r2SCAN+D3(BJ) run on yttrium oxybromide (YOBr) (R-3m), constrained to the YOCl lattice finished: hole eff. mass (directional harmonic avg.) = 1.021 m_e, G_VRH = 39.07 GPa, isotropic Young's modulus in the Voigt–Reuss–Hill (VRH) scheme = 101.5 GPa, single-crystal elastic constant C11 = 157.1 GPa, single-crystal elastic constant C12 = 67.46 GPa
r2SCAN run on Y2Mo2O7 (Fd-3m), +0.8% strain applied along the [001] axis finished: mean atomic volume = 12.4 Å³ per atom; vs measured: unstrained Y2Mo2O7 (Fd-3m): volume = 12.17 Å³/atom (diffraction)
r2SCAN+D3(BJ) run on HfZrVS6 (Cm), ferromagnetic (001) planes stacked antiferromagnetically finished: net spin moment = 0.00 Bohr magnetons per atom
PBEsol run on Cs2AgCoCl6 (P-3m1) (remark: doubtful) finished: ε_s = 6.9
HSE06 run on Zr2NiGeSi (C2/m), (001) biaxial strain, ε = -1.2% finished: theoretical energy band gap = 0.00 eV
r2SCAN run on Au3Ag6Sn2Bi (P3m1), constrained to the Ni3Ag6Sn2Bi lattice finished: ⟨d_NN⟩ = 2.754 Å, average distance from the Au site to the atoms in its nearest-neighbour shell = 2.994 Å
LDA run on TlLiHgTe2 (I-4m2) finished: mean atomic volume = 27.3 Å³ per atom
MACE-MPA-0 (machine-learned potential) run on SrRuFeO6 (P-31c) finished: mean atomic volume = 14.2 Å³ per atom